First-principles data

r2SCAN gives AgLi2LaP2 in P-3m1 (uniaxial strain ε = -3% along [0001]) a calculated band gap of 0.72 eV.
SOGGA11-X gives InGa2P3 in Cc a calculated band gap of 3.89 eV.
HSE06 predicts that SnSiC3 in R-3m (lattice parameters set to GeSiC3 values) has a calculated band gap of 0.00 eV.
BLYP gives Ta10CoRh in I4/mmm a calculated band gap of 0.00 eV.
HSE06 predicts that ordered In0.25Ga0.75Sb in P3m1 has a calculated band gap of 0.28 eV. Measurements on In0.25Ga0.75Sb (alloy, F-43m) find a band gap of 0.5 eV (polycrystal, 300 K, electrical and optical).
DD-r²SCANH predicts that NaLiAu2Pb2Te4 in P2 (-3% uniaxial strain along [100]) has a calculated band gap of 1.43 eV.
vdW-DF2 gives ordered Ba0.5Sr0.5AgP in P-3m1 a calculated band gap of 0.00 eV.
PBE0+SOC predicts that OsSi4As4 in P1 (lattice parameters set to OsSi4P4 values) has a calculated band gap of 2.51 eV.
WC gives SrHfO3 in Cmcm a calculated band gap of 3.00 eV. As measured, SrHfO3 (cubic perovskite, Pm-3m) has a band gap of 6.1 eV.
HISS predicts that Pb3SnSe3S in Cm (remark: doubtful: the cells may differ in a second way, such as a distortion that only some of them made, so their differences needn't come from the stated change) has a calculated band gap of 0.76 eV.
AM05 gives LiNbO3-type ZnTiO3 in R3c (uniaxial strain ε = -0.8% along [1-100]) a calculated band gap of 2.93 eV. When unstrained ZnTiO3 (R-3) is measured, the band gap is 3.06 eV.
DD-r²SCANH predicts that Ga2AlP3 in I-4m2 (+2% biaxial strain in the (001) plane) has a calculated band gap of 2.12 eV.
BEEF-vdW gives CuAsS in Pmn2_1 a calculated band gap of 0.00 eV.
HSE06 gives Zn4OTe3 in P-43m (under biaxial strain of +3% in the (001) plane) (remark: doubtful) a calculated band gap of 0.38 eV.
HSE06 predicts that Al3BP3As in Pmm2 (under biaxial strain of +1.5% in the (001) plane) has a calculated band gap of 1.52 eV.
HSE06 predicts that pyrite-type PtSb2 (under biaxial strain of -2.25% in the (001) plane) has a calculated band gap of 0.00 eV. Measurements on unstrained PtSb2 (Pa-3) find a band gap of 0.11 eV (10 K).
GW (G0W0 from PBEsol) gives CsSnBr3 in R-3c a calculated band gap of 1.40 eV.
r2SCAN gives Cu4MnSe4 in I-42m (at 16 gigapascals) a calculated band gap of 0.00 eV.
AM05 gives YMn2In in R3m a calculated band gap of 0.00 eV.
HSE06 predicts that TiMoTaSe6 in P3m1 has a calculated band gap of 0.00 eV.
r2SCAN gives MgZn2F6 in P-31m (at 12 GPa) a calculated band gap of 5.61 eV.
HSE06 gives Zr2Cu2Ag2InAl in P-4m2 (on the lattice of Zr2Pd2Ag2InAl) a calculated band gap of 0.00 eV.
r²SCAN+D3(BJ)-ATM predicts that Sc3Cu2Zn in P4/mmm (uniaxial strain ε = -1% along [110]) has a calculated band gap of 0.00 eV.
TPSSh gives B2NP in P-4m2 (at 8 gigapascals) a calculated band gap of 1.04 eV.